Simulation summary

DFT (r2SCAN) run on Cs2ErGaBr6 in P21/c finished: V/N = 38.0 Å^3/atom
r2SCAN+U+rVV10 run on Fe2O3 in C2/m finished: V/N = 11.0 Å^3/atom [experiment: Fe2O3 (R-3c): volume = 10.04 Å³/atom (diffraction)]
r2SCAN+rVV10 run on HgZn2O3 in Pc finished: V/N = 12.9 Å^3/atom
r2SCAN+rVV10 run on Ta3Te5 in P63/mmc finished: V/N = 25.7 Å^3/atom
DFT (r2SCAN) run on SrCu3SbO5 in P-1 finished: V/N = 14.3 Å^3/atom
DFT (r2SCAN) run on ScTi3N5 in Cmcm finished: V/N = 10.2 Å^3/atom
DFT (r2SCAN) run on TcCoSi2 in Ibam, treated as non-magnetic finished: V/N = 11.9 Å^3/atom
DFT (r2SCAN) run on Be7Si2O11 in Pna21 finished: V/N = 8.1 Å^3/atom
DFT (r2SCAN) run on InMoN2 in P-31m finished: V/N = 12.6 Å^3/atom
DFT (r2SCAN) run on Sc2SbAs in R-3m finished: V/N = 22.9 Å^3/atom
DFT (r2SCAN) run on Ti2NiB3 in Pmmm finished: V/N = 9.4 Å^3/atom
r2SCAN+rVV10 run on V3MnCo4 in Im-3m finished: V/N = 11.8 Å^3/atom